orthorhombic AgIO$_3$ [#29] by PBE => formation energy -0.27 eV/atom; vs lab value: formation enthalpy -171.1 kJ/mol (298 K)
YPtSb [F-43m] by HSEsol => lattice constant a 6.509 Å; vs lab value: a = 6.538 Å (MgAgAs type)
Pd2ZrSn [Fm-3m] by SCAN => volume 17.7 Å³/atom
α-Bi$_2$Mo$_3$O$_{12}$ by r2SCAN+D4 => static dielectric constant 25.4; vs lab value: static permittivity 19 (ceramic, at microwave frequency)
rock-salt CsF [#225] by BLYP => static dielectric constant 11.3; vs lab value: static permittivity 8.08 (293 K)
cubic TmZn [#221] by RPBE => bulk modulus 60 GPa; vs lab value: bulk modulus 70.7 GPa (300 K)
orthorhombic CaZrO$_3$ by PBEsol => theoretical band gap 4.02 eV
rhombohedral perovskite CsGeCl$_3$ by r2SCAN => cohesive energy 3.21 eV per atom
fergusonite LaNbO$_4$ [#15] by revPBE+D3 => electronic permittivity 4.63
β-RuP$_4$ by PBEsol => lattice constant a 4.697 Å, lattice constant b 7.130 Å, cell angle β 90.37 degrees, cell angle γ 100.39 degrees; vs lab value: a = 4.713 Å (diffraction, on the paper's own axes)
rhombohedral Zn$_2$In$_2$S$_5$ [#160] by HSEsol => theoretical least direct gap 0.92 eV; vs lab value: band gap 2.65 eV (IIIa, 77 K, direct, E perpendicular to c, reflection)
cubic Mg$_2$Si [#225] by PBE+D3 (remark: of the electrons alone, at long wavelengths) => refractive index 3.86, birefringence 0.000; vs lab value: refractive index 4 (at 550 nm, approximate value)
3C-SiC, on the r2SCAN+D4 structure by r2SCAN => electronic permittivity 6.50; vs lab value: electronic permittivity 6.52
rhombohedral K$_3$B$_6$O$_{10}$Br [#160] by PBE0 => formation energy -2.46 eV/atom
LiF, on the r2SCAN structure by r2SCAN with independent particles and HSE06's gap, at 589 nm => refractive index 1.39, birefringence 0.000; vs lab value: refractive index 1.3915 (single crystal, at 589 nm, 293 K)
rock-salt ZrN [#225] by vdW-DF3-opt2 => bulk modulus 262 GPa; vs lab value: bulk modulus 248 GPa
CrB-type YSi [Cmcm] by PBE => formation energy -0.86 eV/atom; vs lab value: formation enthalpy -135 kJ/mol (298 K)
bixbyite Y$_2$O$_3$ by PBE => longitudinal speed of sound 6.69 km/s, transverse speed of sound 3.56 km/s, Debye temperature 478 K; vs lab value: longitudinal speed of sound 6.876 km/s (polycrystal, 99.99% dense, ultrasonic pulse-echo), transverse speed of sound 3.712 km/s (polycrystal, 99.7% dense, ultrasonic), Debye temperature 451 K
marcasite-type FeSe$_2$ by PBE+D3 => volume 16.1 Å³/atom; vs lab value: volume 16.61 Å³/atom (diffraction)
orthorhombic SrSn$_2$Se$_4$ [#43] by PBE0 (remark: it relaxed far from the starting structure) => theoretical band gap 2.70 eV
tetragonal EuIrGe$_3$ [#107] by B3LYP => formation energy -0.56 eV/atom
monoclinic W$_{18}$O$_{49}$ by PBE+D3 => formation energy -2.13 eV/atom; vs lab value: formation enthalpy -13800 kJ/mol, or -2.13 eV/atom (monoclinic)
hematite (Fe$_2$O$_3$) by r2SCAN+U (remark: in its own antiferromagnetic order) => net magnetic moment 0.00 μB/atom; vs lab value: saturation moment per atom 0.002 μB (α (hematite), in a saturating field, along perpendicular to [111], weak ferromagnetic moment of canted antiferromagnet)
chalcopyrite CuAlSe$_2$ by PBE+D3 => lattice constant a 5.570 Å, lattice constant c 11.018 Å; vs lab value: a = 5.617, c = 10.92 Å (chalcopyrite, 298 K)